At the r2SCAN level, NaLiMn3S4 in P-42m shows a net spin moment of 0.00 μB/atom. According to r2SCAN+rVV10, Na4SnS4 in P-42_1c has a net spin moment of 0.00 μB/atom. According to PBE, GdMg7 in Cmcm has a net spin moment of 0.00 μB/atom. At the PBE level, SrRh4P12 in Im-3 shows a net spin moment of 0.00 μB/atom. According to PBEsol, MnSnAs2 in Pna2_1 has a net spin moment of 0.00 μB/atom. At the PBEsol level, La4Ga9Ge in Amm2 shows a net spin moment of 0.00 μB/atom. At the r2SCAN level, CoRh3S8 in R-3 shows a net spin moment of 0.20 μB/atom. According to r2SCAN, TlF3 in Pnma has a net spin moment of 0.00 μB/atom. At the r2SCAN level, Cd2NiO4 in Fd-3m (remark: the magnetic order is undecided) shows a net spin moment of 0.57 μB/atom. According to r2SCAN, FeBe2 in Fd-3m has a net spin moment of 0.73 μB/atom. In the lab, FeBe2 (P63/mmc) shows a net moment of 0.647 μB/atom (at 5 K, by magnetisation measurements). According to r2SCAN+U, Fe2O3 in P4_2/m has a net spin moment of 0.00 μB/atom. In experiments on Fe2O3 (maghemite), the saturation moment per atom is 0.476 μB (powder). According to PBEsol, CsCl-type NdCd (remark: 4f moments left out) has a net spin moment of 0.00 μB/atom. At the r2SCAN level, TaRuP in Pnma shows a net spin moment of 0.00 μB/atom. According to r2SCAN+U, Li4Fe3CrO8 in R-3m has a net spin moment of 0.75 μB/atom. At the r2SCAN level, Nb2C3 in I-43d shows a net spin moment of 0.00 μB/atom. At the r2SCAN level, YCo in Pm-3m shows a net spin moment of 0.00 μB/atom. When YCo (amorphous) is measured, the saturation moment per atom is 0.3 μB (film, 4.2 K). According to r2SCAN, GdRu5Si3B in P4/nmm has a net spin moment of 0.60 μB/atom. According to PBE, LaLu2BiO6 in R3 has a net spin moment of 0.00 μB/atom. At the r2SCAN+U level, CsCoO2 in Ima2 shows a net spin moment of 0.00 μB/atom. According to r2SCAN, Na2VTeO6 in P21/c has a net spin moment of 0.10 μB/atom. At the r2SCAN level, Cu2WO4 in I4_1/a shows a net spin moment of 0.00 μB/atom. At the r2SCAN+rVV10 level, ThPa3Sb5 in P6_3/mcm shows a net spin moment of 0.52 μB/atom. According to r2SCAN+U+rVV10, KMnGeO4 in Pnma has a net spin moment of 0.57 μB/atom. At the r2SCAN level, Ti2O in P-3m1 shows a net spin moment of 0.00 μB/atom.